Computed values

At the r2SCAN level, N3 Nb2 V1 (C2/m) (+2% equibiaxial strain in (001)) shows a density of states within about 0.4 eV of the Fermi energy of 0.268 states/eV per atom, an energy relative to the unstrained structure of 15.54 meV/atom and a direction-averaged in-plane stress σ_ip (positive for tension) of 12.27 GPa.

According to PET-OMAD-S (machine-learned potential), Hf2 N4 Nb1 Zr1 (Cmmm) has a volume per atom of 11.2 Å³ per atom.

At the r2SCAN level, Ge5SiN8 (R-3m) (-2.4% uniaxial strain along [1-100]) shows a cell length a of 5.668 Å, a c-axis length of 14.12 Å, a theoretical density of 6.285 g/cm^3, a ⟨d_NN⟩ of 1.895 Å, a min. Ge–1NN distance of 1.869 Å and a longest Ge–neighbour distance in the first coordination sphere of 1.993 Å.

At the PET-OMAD-S (machine-learned potential) level, CuAu-ordered CuInS₂ (P4̄m2) (uniaxial [100] strain of -1%) shows an energy relative to the unstrained structure of 0.481 meV/atom and a uniaxial stress (tension positive) of -0.740 GPa.

At the PBEsol level, Al1 Ge1 Na1 (P4/nmm) shows a volume per atom of 21.2 Å³ per atom. Experimentally, it has a volume of 21.46 Å³/atom (diffraction).

According to PW91, F3 Li1 Zn1 (Cmcm) (under 16 GPa pressure) has a theoretical E_gap of 5.05 eV.

According to PBE+U, Ag5 Cr2 Ni5 O12 (C2) has a heat of formation of -1.01 eV/atom.

At the EAM (force field) level, Mo3 W2 (C2/m) shows a volume per atom of 15.8 Å³ per atom.